DFT results

| Formula | Space group | System | observed | Method | Remark | Result |
|---|---|---|---|---|---|---|
| CrPdNi$_{4}$ | F$\bar{4}$3m, no. 216 | lattice fixed to that of WPdNi$_{4}$ | - | MS-PBEl | - | density of states within about 0.2 eV of the Fermi level 1.614 states/eV per atom; spin polarisation near the Fermi level 18.20 %; largest spin moment on one atom 3.206 μB |
| ZrSi2-type HfGe$_{2}$ | - | biaxially strained by -1.5% in the (001) plane | unstrained HfGe2 (Cmcm): volume = 18.03 Å³/atom (diffraction) | PET-MAD-S 1.6 (machine-learned potential) | - | volume 17.4 Å³/atom |
| Sn$_{2}$PbSi$_{5}$ | Cmm2, no. 35 | - | - | PET-OMAD-S (machine-learned potential) | without LO-TO splitting | highest zone-center phonon 425 cm-1 |
| Zr2GaN | R-3m | - | - | WC | - | density of states within about 0.2 eV of the Fermi level 0.393 states/eV per atom; mean Fermi velocity 4.466 10⁵ m/s |
| MnGaAl | P4$_{2}$/mmc, no. 131 | - | - | HSE | - | calculated band gap 0.00 eV |
| Rb$_{2}$SrCd$_{2}$S$_{4}$ | C2/m, no. 12 | biaxially strained by -2% in the (001) plane | - | HSE | - | calculated band gap 2.87 eV |
| ordered Mg$_{0.5}$Zn$_{0.25}$Hg$_{0.25}$S | P$\bar{4}$2m, no. 111 | - | - | PET-OMat-S (machine-learned potential) | - | shear modulus (Hill average) 21.04 GPa; Young's modulus (Hill average) 56.15 GPa; elastic constant C11 74.62 GPa; elastic constant C12 48.62 GPa; elastic constant C13 47.81 GPa; elastic constant C33 71.08 GPa |
| LiAgTe | F$\bar{4}$3m, no. 216 | - | - | r²SCAN | - | volume 22.9 Å³/atom |
| Au$_{3}$Zn | I4/mmm, no. 139 | - | Au3Zn (Cmce): volume = 16.26 Å³/atom (diffraction) | vdW-DF3-opt2 | - | volume 16.7 Å³/atom |
| MgRuO$_{4}$ | Pnc2, no. 30 | +1.6% (001) biaxial strain, out-of-plane dimension fixed | - | r²SCAN | - | density of states within about 0.4 eV of the Fermi level 0.644 states/eV per atom; energy relative to the unstrained cell 5.617 meV/atom; mean in-plane stress, positive in tension 5.153 GPa |
| Au$_{5}$Cu$_{3}$ | P4/mmm, no. 123 | - | - | GGA-PBEsol | without LO-TO splitting | highest zone-center phonon 202 cm-1 |
| GaAlIn₃BAs₆ | #8 | - | - | LDA | doubtful: it includes the strain energy of another functional's geometry | energy of mixing from GaAl4BAs6 and GaIn4BAs6 in the Cm structure -13.11 meV/atom |
| AgLiCu$_{2}$Br$_{4}$ | I222, no. 23 | lattice fixed to that of KLiCu$_{2}$Br$_{4}$ | - | GGA-PBEsol | without LO-TO splitting | highest zone-center phonon 271 cm-1 |
| ordered Ga$_{0.25}$Al$_{0.75}$As | R3m, no. 160 | - | - | GGA-PBEsol | - | lowest optical phonon at the zone centre (negative if imaginary) 52.42 cm⁻¹; mean lattice thermal conductivity at 300 K 37.48 W/(m K); lattice thermal conductivity across the c axis at 300 K 41.96 W/(m K); mean lattice thermal conductivity at 300 K with a single isotope of each element 37.74 W/(m K) |
| Ta$_{5}$Mo | Cmmm, no. 65 | - | - | r²SCAN | - | density of states within about 0.4 eV of the Fermi level 1.111 states/eV per atom; highest zone-centre vibration of the computed cell 194.4 cm⁻¹ |
| Cu$_{6}$Zn$_{2}$N | P4/mmm, no. 123 | - | - | GGA-PBEsol | - | lowest optical phonon at the zone centre (negative if imaginary) -59.93 cm⁻¹ |
| AgAsSe2 | R3m | on the lattice of NaAsSe2 | unstrained AgAsSe2 (rocksalt (B1), Fm-3m): band gap = 0.9 eV | PBE0 | - | calculated band gap 1.15 eV |
| Ta4ZnC2S | P-6m2 | - | - | HSE | - | formation energy -0.66 eV/atom |
| PtRuCuAl3 | Pmm2 | - | - | GGA-PBEsol | - | formation energy -0.22 eV/atom |
| ordered VGe$_{0.25}$Sn$_{0.75}$ | P$\bar{4}$3m, no. 215 | - | - | r²SCAN | not the ground state | calculated band gap 0.00 eV |
| Ta3GaC | Cmcm | - | - | r²SCAN | - | lowest optical phonon at the zone centre (negative if imaginary) 93.90 cm⁻¹ |
| MgSc$_{2}$ZrO$_{6}$ | R3, no. 146 | - | - | SevenNet-0 (machine-learned potential) | - | elastic constant C44 71.11 GPa; Poisson's ratio (Hill average) 0.307; longitudinal speed of sound in a polycrystal 7.730 km/s; transverse speed of sound in a polycrystal 4.082 km/s; elastic Debye temperature 593.7 K |
| ZrAgGa$_{2}$ | P4/mmm, no. 123 | under an applied pressure of 6 GPa | - | PET-OMAD-S (machine-learned potential) | - | volume 16.2 Å³/atom |
| InGaAl₄P₆ | P3m1 | ε_biax = -2% in the (0001) plane | - | revPBE0 | - | calculated band gap 2.26 eV |